Simulation summary

Tl₃VS₄ (I4̄3m, no. 217) by MS2 => computed minimum direct band gap 2.14 eV; vs experiment: band gap = 1.76 eV (cubic, photoconductivity)
AgInTe₂ (I4̄2d, no. 122), geometry optimized at the r²SCAN+rVV10 level by DFT-HSE06 => computed minimum direct band gap 0.99 eV; vs experiment: smallest direct gap = 1.12 eV (300 K, absorption)
AuTeI (P2₁/c, no. 14), geometry optimized at the r²SCAN+rVV10 level by G0W0 from r2SCAN, plus r2SCAN's shift by spin-orbit coupling => computed minimum direct band gap 1.45 eV; vs experiment: optical gap = 0.9 eV (approximate value, spectral reflectance)
SiB6 (Pm-3m) by HSEsol => computed minimum direct band gap 1.02 eV; vs experiment: SiB6 (Pnnm): band gap = 0.5 eV (approximate)
Ag₂MoI₄O₁₄ (C2/c, no. 15), structure from r2SCAN relaxation by DD-RSH-CAM with spin-orbit coupling => computed minimum direct band gap 4.51 eV
Na₂Zn₃(SeO₃)₄ (C2/c, no. 15) by B3LYP => computed minimum direct band gap 5.54 eV
K4Ge(P2S6)2 (C2/c) by r2SCAN0 => computed minimum direct band gap 4.36 eV
BaLa₂In₂S₇ (Pbam, no. 55), structure from r2SCAN relaxation by r2SCAN0 => computed minimum direct band gap 3.17 eV
Ag₂GeS₃ (Cmc2₁, no. 36) by r2SCAN0 => computed minimum direct band gap 2.90 eV; vs experiment: smallest direct gap = 2.13 eV (powder, UV-vis diffuse reflectance)
barite (BaSO₄) by r2SCAN0 => computed minimum direct band gap 9.50 eV
KTiO(AsO₄) (Pna2₁, no. 33) by DFT-r2SCAN => computed minimum direct band gap 3.62 eV; vs experiment: optical gap = 3.22 eV (along b, polarized transmission)
spinel CdSc₂S₄ by RPBE => computed minimum direct band gap 1.08 eV; vs experiment: band gap = 2.3 eV (spinel)
AgSbO₃ (Fd3̄m, no. 227) by HSE06, corrected for spin-orbit coupling => computed minimum direct band gap 2.05 eV; vs experiment: band gap = 2.3 eV (powder, spectroscopic ellipsometry)
Li₂SiO₃ (Cmc2₁, no. 36) by DFT-HSE06 => computed minimum direct band gap 7.48 eV
chalcopyrite CuAlTe₂ by r2SCAN+rVV10 => computed minimum direct band gap 1.70 eV; vs experiment: band gap = 2.06 eV
MnGeP2 (I-42d) by B3LYP => computed minimum direct band gap 2.70 eV
KCu₄AsS₄ (P2₁, no. 4) by DFT-r2SCAN => computed minimum direct band gap 1.47 eV
Pb₂V₂O₅(SeO₃)₂ (P1̄, no. 2) by r2SCANh => computed minimum direct band gap 3.50 eV
chalcopyrite AgAlSe₂ by HSE06+D3 => computed minimum direct band gap 2.44 eV; vs experiment: band gap = 2.55 eV (chalcopyrite)
WOCl₄ (I4, no. 79) by rVV10 => computed minimum direct band gap 1.88 eV
rutile-type MnF₂, structure from r2SCAN with a Hubbard U correction by LC-ωPBE => computed minimum direct band gap 10.40 eV; vs experiment: band gap = 9.0 eV (rutile)
wurtzite MgTe (P63mc), on the r2SCAN+rVV10 structure by HSE06 with spin-orbit coupling => computed minimum direct band gap 3.09 eV; vs experiment: band gap = 3.49 eV (β, wurtzite, direct)
zinc-blende CdTe (F4̄3m, no. 216), geometry optimized at the r²SCAN+rVV10 level by PBE0 => computed minimum direct band gap 2.17 eV; vs experiment: band gap = 1.45 eV (bulk)
Na₂Ti₃O₇ (P2₁/m, no. 11) by HSE06+D3 => computed minimum direct band gap 4.98 eV; vs experiment: optical gap = 3.7 eV (pristine, undoped, UV-vis diffuse reflectance)